Simulation summary

tetragonal Zn₃SSe₂ in I4̄m2, under biaxial strain of +2.4% in the (001) plane
functional: evGW0@r2SCAN
calculated band-gap energy: 2.81 eV

MgCd5HfO8 in Immm
functional: r²SCAN
remark: doubtful
static dielectric constant ε0: 17.2

tetragonal Rb₂PoBr₆ in I4/m
functional: SG4
remark: doubtful
directionally averaged hole effective mass (harmonic mean): 1.714 m_e

Tb2O2S in P-3m1
functional: HSE06
electronic DOS in a window of about ±0.2 eV centered on the Fermi energy: 1.052 states/eV per atom
degree of spin polarisation around EF: -100 %
maximum local spin moment: 5.922 μB
expt.: ordered moment 7.2 μB (single crystal, for Tb, 4.2 K, single-crystal neutron diffraction)

tetragonal In₃Ga₂Al₂Sb₇ in I4̄m2
functional: LDA
enthalpy of formation: -0.13 eV per atom

monoclinic Sc₂AlN₃ in P2₁/m
functional: r²SCAN
remark: without LO-TO splitting
highest Γ-point phonon frequency: 725 1/cm

Ti3Zn2Ga in P4/mmm, -0.75% biaxial strain in the (001) plane
functional: GGA-PBEsol
electronic DOS in a window of about ±0.2 eV centered on the Fermi energy: 0.943 states/eV per atom
energy relative to the unstrained structure: 0.733 meV per atom
avg. in-plane stress (+ = tension): -1.096 GPa

Cd4SSeTe2 in P3m1
functional: LDA
enthalpy of formation: -0.45 eV per atom

tetragonal CaSn₄ in I4/mmm
functional: WC
electronic DOS in a window of about ±0.2 eV centered on the Fermi energy: 0.564 states/eV per atom

monoclinic ordered Zn₀.₅Hg₀.₅O in C2/c, under biaxial strain of -4.5% in the (001) plane
functional: GGA-PBEsol
calculated direct band gap: 0.881 eV

Y6Ge2Te3Se in C2
functional: LDA
remark: doubtful: it includes the strain energy of another functional's geometry
enthalpy of formation: -1.43 eV per atom

monoclinic ordered In₀.₅Ga₀.₅PO₄ in C2
functional: BEEF-vdW
remark: doubtful
directionally averaged hole effective mass (harmonic mean): 4.140 m_e

trigonal KTlS in P3m1
functional: r²SCAN
volume per atom: 32.0 Å^3/atom

rhombohedral PbCrF₆ in R3̄
functional: GGA-PBEsol
remark: doubtful
unit-cell parameter a: 5.370 angstrom

monoclinic ordered Zr₀.₅Ti₀.₅GeSi in C2
functional: AM05
remark: doubtful: it includes the strain energy of another functional's geometry
enthalpy of formation: -0.59 eV per atom

hexagonal CaHSCl in P6₃mc, with the lattice vectors of SrHSCl
functional: optB88-vdW
calculated band-gap energy: 3.90 eV